orthorhombic HgSO4 (space group Pmn2_1), on the r2SCAN structure
functional: RPA
energy of formation: -1.12 eV/atom
experimental value: formation enthalpy -704.2 kJ/mol, or -1.216 eV/atom (orthorhombic, 298 K)

calomel (HgCl)
functional: B3LYP
energy of formation: -0.59 eV/atom
experimental value: formation enthalpy -265.2 kJ/mol for Hg2Cl2 (compiled standard thermodynamic table)